DFT results

DFT (r2SCAN) run on (100) Pt2Sn surface (I4/mmm), 5.9 Å film finished: calculated band gap = 0.00 eV
DFT (r2SCAN) run on ThIrBi, (110) film, about 7 Å thick, with Sc for the outermost Th finished: calculated band gap = 0.00 eV
hybrid DFT (HSE06) run on TlLaInCuCl6 (R3) finished: calculated band gap = 2.88 eV
r²SCAN+rVV10 run on (010) Mo3Ag surface (Cmmm), 4.3 Å film finished: calculated band gap = 0.00 eV
hybrid DFT (HSE06) run on (010) Ag2PdF4 surface (P21/c), 8.7 Å film finished: calculated band gap = 3.12 eV
WC run on (10-10) KSrBi surface (P63/mmc), 20.4 Å film finished: calculated band gap = 0.00 eV
r²SCAN+rVV10 run on MnIrSi2 (C2/m) finished: calculated band gap = 0.00 eV
HSE06+D3 run on Bi2Se2Te (R3m) finished: calculated band gap = 0.83 eV; vs measured: Bi2Se2Te (alloy, R-3m): band gap 0.25 eV (ARPES at 10-80 K)